Calculated properties

r²SCAN gives ScTaGe [P4/nmm] a D$_{calc}$ of 8.72 g/cc, a ΔE vs. competing phases of -8 meV atom⁻¹, a cohesive energy of 5.96 eV per atom and a density of states at the Fermi level of 0.45 per eV per atom.
GGA-PBEsol predicts that 1T-TiSe$_2$ [P$\bar{3}$m1] has a volume of 20.8 Å^3/atom. In experiments on it, the volume is 21.60 Å³/atom (diffraction).